Simulation summary

PBE+D3 gives the (11-20) surface of LaLuO3 in P3m1 (3.8 Å film) a calculated band-gap energy of 2.90 eV. Experiment gives LaLuO3 (Pnma) an optical gap of 5.6 eV (at an unstated temperature, on a single crystal).
PBE+D3(BJ) gives a sheet of BiSbTe3 in Cm (1 layer) a heat of formation of -0.09 eV atom⁻¹.